DFT results

Formula; Space group; Case; Functional; Calculated widest gap in the density of states around EF [eV]; Calculated HOMO-LUMO energy gap ΔEHL [eV]; Total magnetization of the cell [Bohr magnetons]; Maximum site-projected spin moment [Bohr magnetons]; observed
MgZn3S4; P-43m; As substituting for S, 1 in 16; HSE06; 1.710; 1.167; 1; 0.334; Zn0.75Mg0.25S (alloy, P63mc): band gap = 3.95 eV (film, 300 K, optical transmission)